Simulation summary

With PBEsol, we obtain for rhombohedral MgGa (space group R-3m) a volume of 19.0 Å3/atom. Experimentally, MgGa (I41/a) has a volume of 19.16 Å³/atom (diffraction).

With rev-vdW-DF2, we obtain for monoclinic ordered Cd<sub>0.6</sub>Zn<sub>0.4</sub>Se<sub>0.6</sub>S<sub>0.2</sub>Te<sub>0.2</sub> (space group Cm) a volume of 27.4 Å3/atom.

Calculations on CsBiN (space group C2/m) (-1% biaxial strain in the (010) plane) with HSE06 (remark: doubtful: it relaxed to a cell whose proportions differ from the given one's by over 8%) yield a volume of 41.4 Å3/atom.

Calculations on trigonal Zr<sub>2</sub>ScAl<sub>9</sub> (space group P-3m1) with LDA yield a volume of 16.4 Å3/atom.

Calculations on K2ThI6 (space group P-31m) with rev-vdW-DF2 yield a volume of 47.9 Å3/atom.

Calculations on ε-bismuth oxide (space group Pccn) (biaxially strained by -1.5% in the (100) plane) with HSE06 yield a volume of 19.0 Å3/atom. In experiments on unstrained Bi2O3 (Pccn), the volume is 17.62 Å³/atom (293 K, diffraction).

With r2SCAN+rVV10, we obtain for trigonal TaWSe<sub>2</sub>Te<sub>2</sub> (space group P3m1) (biaxially strained by -1% in the (0001) plane) a volume of 23.6 Å3/atom.

Calculations on trigonal CsHgInBr<sub>6</sub> (space group P312) with r2SCAN yield a volume of 40.2 Å3/atom.

With r2SCAN+D3(BJ), we obtain for trigonal In<sub>2</sub>Al<sub>4</sub>P<sub>3</sub>As<sub>3</sub> (space group P3m1) a volume of 23.1 Å3/atom.

Calculations on rhombohedral Pt<sub>3</sub>Te<sub>2</sub> (space group R32) with HSE06 yield a volume of 21.1 Å3/atom.

Calculations on orthorhombic ordered Ga<sub>0.25</sub>Al<sub>0.75</sub>P<sub>0.75</sub>As<sub>0.25</sub> (space group Pmm2) with GFN1-xTB (tight binding) yield a volume of 21.7 Å3/atom.

Calculations on monoclinic In<sub>2</sub>AlGaN<sub>3</sub>As (space group Cm) with HSE06 yield a volume of 15.7 Å3/atom.

With MACE-MPA-0 (machine-learned potential), we obtain for CdTiTeO6 (space group P312) a volume of 12.7 Å3/atom.

With LDA, we obtain for trigonal Nb<sub>5</sub>WC<sub>3</sub> (space group P3m1) a volume of 13.3 Å3/atom.

Calculations on rhombohedral Cu<sub>2</sub>SnCl<sub>6</sub> (space group R3) (biaxially strained by +3% in the (0001) plane) with r2SCAN+D3(BJ) yield a volume of 23.9 Å3/atom.

Calculations on orthorhombic Ca<sub>3</sub>Ag<sub>2</sub>Zn (space group Cmmm) with HSE06 yield a volume of 26.0 Å3/atom.

With r2SCAN+rVV10, we obtain for tetragonal Na<sub>2</sub>TaSBr<sub>5</sub> (space group I4mm) a volume of 29.9 Å3/atom.

Calculations on cubic Sc<sub>3</sub>SiC (space group Pm-3m) with PBEsol yield a volume of 16.8 Å3/atom.

Calculations on tetragonal Zn<sub>3</sub>WN<sub>4</sub> (space group I-42m) (biaxially strained by -2% in the (100) plane) with LDA yield a volume of 11.5 Å3/atom.

Calculations on rhombohedral Ba<sub>2</sub>BN<sub>2</sub>H (space group R-3m) with HSE06 yield a volume of 22.1 Å3/atom.

With PET-OMAD-S+D3(BJ) (machine-learned potential), we obtain for rhombohedral InGa<sub>5</sub>BAs<sub>7</sub> (space group R3m) (+1.5% [0001] uniaxial strain) a volume of 21.6 Å3/atom.

Calculations on Sc3Pd2Ni (space group P4/mmm) (-1% uniaxial strain along [110]) with r2SCAN+SOC yield a volume of 17.0 Å3/atom.

Calculations on cubic copper selenophosphate (Cu<sub>3</sub>PSe<sub>4</sub>) (space group P-43m) (biaxially strained by +1% in the (001) plane) with HSE06 yield a volume of 21.0 Å3/atom. Measurements on unstrained Cu3PSe4 (Pmn21) find a volume of 20.45 Å³/atom (diffraction).

Calculations on orthorhombic GaAl<sub>2</sub>P<sub>3</sub> (space group C222<sub>1</sub>) with WC yield a volume of 20.7 Å3/atom.